Computed values

## zirconium titanium silicide (ZrTiSi) in I4/mmm, (001) in-plane biaxial strain of -1.2%
WC results
density of states N(E) averaged over approximately EF ± 0.2 eV: 0.876 states/eV per atom

## Ta-Zn compound TaZn3 in P-6m2, lattice parameters set to TaAu3 values
GGA-PBEsol results
electrical resistivity at 300 K: 37.7 μΩ-cm

## magnesium indium aluminum selenide (MgInAlSe4) in I-4, (110) in-plane biaxial strain of +1%
GGA-PBEsol results
static relative permittivity: 9.2

## Cu-In compound CuIn2 in R-3m
r²SCAN results
V/N: 21.2 A^3/atom

## Mg5S3Se2 in Cm, +2.4% biaxial strain in the (001) plane, other dimensions held
r²SCAN results
static relative permittivity: 6.8

## Al2AsSb in R-3m
LDA results
remark: without LO-TO splitting
highest Γ-point phonon frequency: 297 1/cm

## palladium platinum tin sulfide (PdPtSn2S8) in P-1, (100) in-plane biaxial strain of +3.6%
r2SCAN+D3(BJ) results
V/N: 21.5 A^3/atom

## Sc3SbBi2 in P-3m1
HSE06 results
density of states N(E) averaged over approximately EF ± 0.2 eV: 0.118 states/eV per atom
GH: 37.42 GPa
Hill-averaged Young's modulus: 94.62 GPa
elastic stiffness constant C11: 114.5 GPa
elastic stiffness constant C12: 37.92 GPa
elastic stiffness constant C13: 48.82 GPa

## Au-Pd-In compound AuPd4In in P3m1, lattice parameters set to AuAg4In values
r2SCAN+SOC results
remark: doubtful
density of states N(E) averaged over approximately EF ± 0.2 eV: 1.005 states/eV per atom

## SiC in P42/mnm, -1% uniaxial strain along [100]
PET-MAD-S 1.6 (machine-learned potential) results
V/N: 10.7 A^3/atom
lab value: unstrained SiC (R3m): volume = 10.35 Å³/atom (diffraction)

## nickel orthosilicate in Fd-3m, (110) in-plane biaxial strain of -1.6%
r²SCAN results
magnetization M: 0.57 μB per atom

## MoGe in P213
HSE06 results
remark: without LO-TO splitting
highest Γ-point phonon frequency: 315 1/cm

## Rb2YScSe4 in P2/m
LDA results
remark: doubtful: it includes the strain energy of another functional's geometry
E_form: -1.70 eV per atom

## hafnium molybdenum carbide (Hf2Mo2C3) in I4/mmm
SevenNet-0 (machine-learned potential) results
GH: 86.43 GPa
Hill-averaged Young's modulus: 230.0 GPa
elastic stiffness constant C11: 460.4 GPa
elastic stiffness constant C12: 107.0 GPa
elastic stiffness constant C13: 144.6 GPa
elastic stiffness constant C33: 336.0 GPa

## CsLiSeO4 in F-43m
MACE-MPA-0+D3(BJ) (machine-learned potential) results
E_form: -1.60 eV per atom

## In2Al2As3Sb in R3m, +1% uniaxial strain along [1-100]
PET-OMat-S (machine-learned potential) results
remark: without LO-TO splitting
highest Γ-point phonon frequency: 341 1/cm

## VCr2SiC4 in P3m1
GGA-PBEsol results
V/N: 10.3 A^3/atom

## Al3NAs2 in I-4m2, (001) in-plane biaxial strain of +1.5%
GGA-PBEsol results
V/N: 17.9 A^3/atom

## cobalt monosilicide in Pnma
GGA-PBEsol results
V/N: 11.3 A^3/atom

## Cs2KRbPt2C4 in Cm
HSE06 results
V/N: 27.7 A^3/atom

## Lu3BiSb2O6 in C2/m
SevenNet-0 (machine-learned potential) results
E_form: -2.41 eV per atom

## calcium magnesium germanide (CaMgGe3) in Pmn2_1
r2SCAN+D3(BJ) results
E_form: -0.25 eV per atom

## Mg2Co3Ga in R-3m, +2% biaxial strain in the (0001) plane
GGA-PBEsol results
V/N: 13.8 A^3/atom

## CdBi2Te2Se2 in C2
SevenNet-l3i5 (machine-learned potential) results
V/N: 31.9 A^3/atom

## SiTe2F5 in C2/m
rVV10 results
remark: without LO-TO splitting
highest Γ-point phonon frequency: 817 1/cm

## Al2B3N5 in I-4m2, under an applied pressure of 8 GPa
DD-PBE0 results
computed bandgap: 4.23 eV

## Hf3GeO8 in Pmmm
G0W0+BSE results
refractive index at 589 nm including excitonic effects: 2.097

## cesium potassium sodium sulfide (CsKNa2S2) in P4mm
r2SCAN0 results
computed Eg^dir: 4.421 eV

## Cd4MgBeSe5Te in Cm
HSE06 results
remark: without LO-TO splitting
highest Γ-point phonon frequency: 474 1/cm

## indium gallium aluminum phosphide (InGa2AlP4) in Amm2
r²SCAN results
lowest optical-branch frequency at the BZ center (negative for an imaginary mode): 67.42 1/cm
direction-averaged lattice contribution to the thermal conductivity at room temperature: 37.19 W m-1 K-1
isotopically pure lattice thermal conductivity κ_pure at room temperature, averaged over x, y and z: 37.92 W m-1 K-1

## galena (lead sulfide) in Fm-3m
r2SCAN+rVV10 results
remark: without LO-TO splitting
highest Γ-point phonon frequency: 61 1/cm
lab value: highest zone-centre phonon = 65 cm⁻¹ (at 300 K)

## TiRh7 in Fm-3m
GFN1-xTB (tight binding) results
vL (polycrystal): 5.335 km s⁻¹
transverse elastic wave velocity in the polycrystal: 3.042 km s⁻¹
Debye characteristic temperature from elastic data: 415.9 K